OsMn4Ge in Cmmm, orthorhombic by r2SCAN+rVV10 → magnetic moment 2.30 μ_B/atom
SnPb4S2Se3 in Cm, monoclinic, (0 1 0) surface plane, d_slab = 4.2 Å by hybrid DFT (HSE06) → computed smallest direct gap 2.034 eV
ZrIrGa2 in Cmcm, (010) surface, 9.7 Å film by DFT (r2SCAN) → γ_surf 1.69 J/m²
AlB2-type YB2 in P6/mmm by r2SCAN+D3(BJ) → V/N 12.0 Å³/atom; vs measured: volume = 11.98 Å³/atom (diffraction)
In3B2PAs4 in Imm2, (100) surface, 7.6 Å film by DFT (r2SCAN) → density of electronic states g(E) within roughly 0.2 eV on either side of the Fermi level 0.099 states/eV per atom
Co2ScBSi in I4mm, tetragonal, (1 0 0) surface plane, d_slab = 3.6 Å by GAM → density of electronic states g(E) within roughly 0.2 eV on either side of the Fermi level 0.592 states/eV per atom
AgNaF2 in C2/m, monoclinic, (1 0 0) surface plane, d_slab = 8.2 Å by hybrid DFT (HSE06) → computed smallest direct gap 4.140 eV
strontium digermanide in R-3m, rhombohedral, neutral Ge monovacancy (site 1 of 2), supercell of 24 atoms, under germanium-rich conditions by WC (remark: doubtful: it includes the strain energy of another functional's geometry) → energy of formation 2.05 eV
manganese aluminum in Pm-3m, cubic, (1 1 0) surface plane, d_slab = 6.2 Å by HSE12s → density of electronic states g(E) within roughly 0.2 eV on either side of the Fermi level 0.304 states/eV per atom, spin polarization near the Fermi level -47.12 %, highest spin moment of any atom 4.292 μ_B
SiSSe in Cmmm, orthorhombic, Te atom occupying a Se lattice site, sublattice concentration 1/16 by r2SCAN+D3(BJ) → lattice parameter a 8.557 Å, b-axis lattice constant 9.980 Å, lattice parameter c 3.522 Å, ⟨dNN⟩ (dopant site, 2-fold coordination) 2.489 Å, relative change in mean atomic volume 1.289 %
La4Ni3Pb4 in R3 by hybrid DFT (HSE06) → density of electronic states g(E) within roughly 0.4 eV on either side of the Fermi level 0.511 states/eV per atom
Pt2Hf3Se10 in C2/m, monoclinic, sheet, 1-layer by vdW-DF-C09 (remark: doubtful) → conduction-band effective mass 0.55 m_0